We ran PET-OMAD-S (machine-learned potential) on VSi5C6 [P-4m2] and found that its shear modulus (Hill average) is 121.3 GPa, its Young's modulus (Hill average) is 305.2 GPa, its elastic constant C11 is 427.1 GPa, its elastic constant C12 is 52.86 GPa, its elastic constant C13 is 145.0 GPa and its elastic constant C33 is 348.6 GPa.
We ran rigid-ion Morse (force field) on ordered ZnSn0.5Ge0.5O3 [R3] and found that its shear modulus (Hill average) is 108.9 GPa, its Young's modulus (Hill average) is 278.6 GPa, its elastic constant C11 is 362.2 GPa, its elastic constant C12 is 133.1 GPa, its elastic constant C13 is 133.7 GPa and its elastic constant C33 is 364.0 GPa.
When Sc2InYN4 [Cmmm] is calculated with SevenNet-0 (machine-learned potential), the shear modulus (Hill average) is 78.93 GPa and the Young's modulus (Hill average) is 206.4 GPa.
When Cu2ZnTiSe4 [I-42m] is calculated with PET-MAD-S 1.6 (machine-learned potential), the shear modulus (Hill average) is 18.18 GPa, the Young's modulus (Hill average) is 50.05 GPa, the elastic constant C11 is 82.53 GPa, the elastic constant C12 is 63.02 GPa, the elastic constant C13 is 58.60 GPa and the elastic constant C33 is 82.77 GPa.
We ran SevenNet-0 (machine-learned potential) on GaAlPBi [Pmm2] (remark: doubtful: it relaxed to a cell whose proportions differ from the given one's by over 8%) and found that its shear modulus (Hill average) is 12.85 GPa, its Young's modulus (Hill average) is 35.25 GPa, its Poisson's ratio (Hill average) is 0.371, its longitudinal speed of sound in a polycrystal is 3.459 km/s, its transverse speed of sound in a polycrystal is 1.564 km/s and its elastic Debye temperature is 175.9 K.
We ran MACE-MPA-0+D3(BJ) (machine-learned potential) on SnSi2CO8 [C2] and found that its shear modulus (Hill average) is 32.25 GPa, its Young's modulus (Hill average) is 78.75 GPa, its Poisson's ratio (Hill average) is 0.221, its longitudinal speed of sound in a polycrystal is 4.966 km/s, its transverse speed of sound in a polycrystal is 2.973 km/s and its elastic Debye temperature is 428.5 K.
We ran PET-MAD-S 1.6 (machine-learned potential) on CaCdPF [P4/nmm] and found that its shear modulus (Hill average) is 22.20 GPa, its Young's modulus (Hill average) is 59.47 GPa, its elastic constant C11 is 123.3 GPa, its elastic constant C12 is 31.49 GPa, its elastic constant C13 is 43.92 GPa and its elastic constant C33 is 77.80 GPa.
When ordered CuIn0.5Ga0.5O2 [P-3m1] is calculated with PBE+U+D3(BJ), the shear modulus (Hill average) is 37.43 GPa, the Young's modulus (Hill average) is 102.6 GPa, the elastic constant C11 is 180.8 GPa, the elastic constant C12 is 80.01 GPa and the elastic constant C13 is 87.16 GPa.
When copper tantalum selenide [P-43m] is calculated with r2SCAN+rVV10, the shear modulus (Hill average) is 25.91 GPa, the Young's modulus (Hill average) is 64.31 GPa, the elastic constant C11 is 86.34 GPa, the elastic constant C12 is 18.89 GPa and the elastic constant C44 is 21.70 GPa.
We ran PET-OMat-S (machine-learned potential) on Ta2NbAl9 [Fmmm] and found that its shear modulus (Hill average) is 90.80 GPa, its Young's modulus (Hill average) is 220.3 GPa, its Poisson's ratio (Hill average) is 0.213, its longitudinal speed of sound in a polycrystal is 6.426 km/s, its transverse speed of sound in a polycrystal is 3.880 km/s and its elastic Debye temperature is 506.8 K.
When CuAu-ordered Ga0.5In0.5P is calculated with GFN1-xTB (tight binding), the shear modulus (Hill average) is 33.34 GPa, the Young's modulus (Hill average) is 86.66 GPa, the elastic constant C11 is 123.5 GPa, the elastic constant C12 is 35.22 GPa, the elastic constant C13 is 56.94 GPa and the elastic constant C33 is 102.7 GPa.
We ran r2SCAN+rVV10 on ordered In0.5Al0.5P0.75As0.25 [Pm] and found that its shear modulus (Hill average) is 39.60 GPa, its Young's modulus (Hill average) is 101.5 GPa, its Poisson's ratio (Hill average) is 0.281, its Vickers hardness (empirical estimate) is 5.980 GPa and its longitudinal speed of sound in a polycrystal is 5.702 km/s.
When zinc blende boron arsenide is calculated with DFT-PBE, the shear modulus (Hill average) is 125.5 GPa, the Young's modulus (Hill average) is 286.2 GPa, the elastic constant C11 is 267.6 GPa, the elastic constant C12 is 65.02 GPa and the elastic constant C44 is 144.8 GPa. In the lab, it shows a shear modulus of 128 GPa (cubic), a Young's modulus of 388 GPa (cubic, single crystal), a C11 of 291 GPa (single crystal, 295 K, picosecond interferometry), a C12 of 76 GPa (single crystal, 295 K, picosecond interferometry) and a C44 of 149 GPa (cubic, single crystal, 298 K).
We ran PET-OMat-S (machine-learned potential) on PdNiSi2 [P21/m] and found that its shear modulus (Hill average) is 54.48 GPa and its Young's modulus (Hill average) is 146.0 GPa.
When Li2SeO [P-6m2] is calculated with SevenNet-0 (machine-learned potential) (remark: doubtful: it relaxed to a cell whose proportions differ from the given one's by over 8%), the shear modulus (Hill average) is 7.84 GPa, the Young's modulus (Hill average) is 22.31 GPa, the elastic constant C11 is 48.70 GPa, the elastic constant C12 is 40.95 GPa, the elastic constant C13 is 42.03 GPa and the elastic constant C33 is 121.5 GPa.
We ran PET-OMAD-S (machine-learned potential) on rutile tin dioxide and found that its shear modulus (Hill average) is 61.44 GPa, its Young's modulus (Hill average) is 165.7 GPa, its elastic constant C11 is 194.0 GPa, its elastic constant C12 is 178.6 GPa, its elastic constant C13 is 136.5 GPa and its elastic constant C33 is 387.4 GPa. Measurements on it find a shear modulus of 101.7 GPa, a Young's modulus of 230 GPa (typical, dense ceramic), a C11 of 261.7 GPa (cassiterite (rutile structure), 298 K), a C12 of 177.2 GPa (cassiterite (rutile structure), 298 K), a C13 of 155.5 GPa (single crystal) and a C33 of 449.6 GPa (cassiterite (rutile structure), 298 K).
When rock salt yttrium antimonide [Fm-3m] (fixed YBi cell) is calculated with CHGNet 0.3.0 (machine-learned potential), the shear modulus (Hill average) is 10.19 GPa, the Young's modulus (Hill average) is 27.79 GPa, the elastic constant C11 is 50.79 GPa, the elastic constant C12 is 25.54 GPa, the elastic constant C44 is 8.83 GPa and the Poisson's ratio (Hill average) is 0.364.
We ran rigid-ion Morse (force field) on SrCaZr2O6 [P4/mmm] and found that its shear modulus (Hill average) is 98.66 GPa, its Young's modulus (Hill average) is 251.0 GPa, its elastic constant C11 is 415.0 GPa, its elastic constant C12 is 68.60 GPa, its elastic constant C13 is 67.56 GPa and its elastic constant C33 is 415.5 GPa.
When MgMnSc4Se8 [F-43m] is calculated with PET-OMat-S (machine-learned potential), the shear modulus (Hill average) is 20.40 GPa, the Young's modulus (Hill average) is 54.71 GPa, the elastic constant C11 is 75.20 GPa, the elastic constant C12 is 48.35 GPa and the elastic constant C44 is 27.00 GPa.
We ran MACE-MPA-0+D3(BJ) (machine-learned potential) on zinc selenide and found that its shear modulus (Hill average) is 26.61 GPa, its Young's modulus (Hill average) is 70.26 GPa, its elastic constant C11 is 85.12 GPa, its elastic constant C12 is 55.22 GPa, its elastic constant C44 is 39.13 GPa and its Poisson's ratio (Hill average) is 0.320. As measured, it has a shear modulus of 28.5 GPa (polycrystal), a Young's modulus of 69 GPa, a C11 of 85.9 GPa (zinc blende), a C12 of 48.8 GPa (298 K), a C44 of 39.4 GPa (zincblende, Brillouin scattering) and a Poisson's ratio of 0.28 (polycrystal, CVD).
We ran SevenNet-l3i5+D3(BJ) (machine-learned potential) on In2AlN3 [Immm] (fixed Sc2AlN3 cell) and found that its shear modulus (Hill average) is 127.3 GPa and its Young's modulus (Hill average) is 337.2 GPa.
We ran DFT-PBEsol on Ga3PSb2 [Imm2] and found that its shear modulus (Hill average) is 36.66 GPa and its Young's modulus (Hill average) is 91.36 GPa.
We ran PET-OMat-S+D3(BJ) (machine-learned potential) on Ag2BiSbS4 [C2/m] and found that its shear modulus (Hill average) is 22.83 GPa, its Young's modulus (Hill average) is 61.95 GPa, its Poisson's ratio (Hill average) is 0.357, its longitudinal speed of sound in a polycrystal is 3.923 km/s, its transverse speed of sound in a polycrystal is 1.850 km/s and its elastic Debye temperature is 224.7 K.
When ordered Ta0.25Nb0.75O2 [P2/m] is calculated with SevenNet-0 (machine-learned potential), the shear modulus (Hill average) is 67.10 GPa, the Young's modulus (Hill average) is 180.9 GPa, the Poisson's ratio (Hill average) is 0.348, the longitudinal speed of sound in a polycrystal is 6.572 km/s, the transverse speed of sound in a polycrystal is 3.174 km/s and the elastic Debye temperature is 461.3 K.